Computed values

| formula | symmetry | system | functional | computed VBM–CBM gap [eV] | measured |
|---|---|---|---|---|---|
| tetragonal Hf<sub>4</sub>RhAu | P4/mmm, #123 | - | HSEsol | 0.00 | - |
| monoclinic Cd<sub>3</sub>In<sub>2</sub>GaP<sub>3</sub>Se<sub>3</sub> | Cm, #8 | - | HSE06 | 1.41 | - |
| chalcopyrite ZnSiN<sub>2</sub> | - | under an applied pressure of 2.5 GPa | HSE06 | 4.66 | - |
| monoclinic SnPbGe<sub>3</sub>Si<sub>3</sub> | Pm, #6 | biaxially strained by +0.8% in the (001) plane | PBEsol0 | 0.93 | - |
| monoclinic MgNb<sub>2</sub>O<sub>6</sub> | C2/m, #12 | lattice parameters set to MgV<sub>2</sub>O<sub>6</sub> values | r²SCAN | 4.33 | unstrained MgNb2O6 (Pbcn): optical gap 4.2 eV (single crystal, 15 K, optical absorption edge) |
| tetragonal LiYTe<sub>2</sub> | P4/mmm, #123 | - | r²SCAN | 0.19 | - |
| LaYO3 | C2/m | - | HSE06 | 5.48 | - |
| orthorhombic Ta<sub>2</sub>PtPd | Cmmm, #65 | - | HSE06 | 0.00 | - |